compound, space group, system, method, result, expt.
LaPt2B, P6222, -, r²SCAN, resistivity ρ at 300 K 49 μΩ-cm, -
InYNa2O4, "R-3m, rhombohedral", -, HSE, computed electronic band gap 4.0 eV, -
ZnRbPO4, "P21, monoclinic", -, r²SCAN+rVV10, net spin moment 0.0 μ_B/atom, -
Heusler BiPd2Y, -, compare: mixture, GGA-PBEsol, GGA-PBEsol bandgap E_g 0.00 eV, -
HgCaCl4, "P21/c, monoclinic", -, r²SCAN, mass per unit volume 3.74 g/cc; E_hull (compound itself excluded from the hull) 33 meV per atom; cohesive energy 3.02 eV atom⁻¹, -
PdLi2, "P6/mmm, hexagonal", -, r²SCAN, net spin moment 0.0 μ_B/atom, -
Hg2CuMg3Ba3, "P-62m, hexagonal", -, GGA-PBEsol, net spin moment 0.0 μ_B/atom, -
Pb2DyNa, "P4/mmm, tetragonal", -, GGA-PBEsol, "thermal pressure coefficient at 300 K (PBEsol) 2.49 MPa/K; isentropic temperature-pressure coefficient (PBEsol, 300 K) 14.1 K/GPa", -
Zr(SeO3)2, P-3, -, r²SCAN, net spin moment 0.0 μ_B/atom, -
In2HSe3I, Cm, element: Se, "r²SCAN, initial state alone", mean initial-state Se 3d5/2 core-level binding energy 53.19 eV; span of 3d5/2 core-level energies over all selenium sites without final-state effects 1.63 eV, -
CsCd4As3, P4/mmm, -, r²SCAN, mass per unit volume 5.96 g/cc; E_hull (compound itself excluded from the hull) -14 meV per atom; cohesive energy 2.06 eV atom⁻¹, -
TiCaNa2S4, "C2, monoclinic", -, r²SCAN+rVV10, mass per unit volume 2.68 g/cc; cohesive energy 4.43 eV atom⁻¹, -
Cd3Se2Br2, P-4m2, -, HSE, computed smallest direct gap 2.26 eV, -
Ti4Mg2C3O3, "C2/m, monoclinic", -, r²SCAN, ΔH_f -2.0 eV atom⁻¹, -
HgK2O2, "I4/mmm, tetragonal", -, r²SCAN, average volume per atom 21 Å^3/atom, volume 21.42 Å³/atom (diffraction)
Sn3TiBa4O12, "Im-3m, cubic", -, "a calculation of effective masses (r²SCAN on HSE06's structure, without spin-orbit coupling)", splitting between the spin-up and spin-down valence band maxima 0.00 eV, -